Calculated properties

δ-HAlO2 (Pmn21) was studied in DFT (PBE), where its cell volume per atom equals 7 Å^3/atom. As measured, it has a volume of 7.05 Å³/atom (diffraction).

W was studied in DFT-LDA, where its cell volume per atom equals 15 Å^3/atom. When W (Im-3m) is measured, the volume is 15.85 Å³/atom (diffraction).

Within DFT-LDA, nickeline (NiAs) (at 15 GPa) is found to have a cell volume per atom of 13 Å^3/atom. As measured, NiAs (P63/mmc) at ambient pressure has a volume of 14.07 Å³/atom (diffraction).

trigonal MgPbAs2 (P3m1) was studied in r2SCAN meta-GGA, where its cell volume per atom equals 29 Å^3/atom.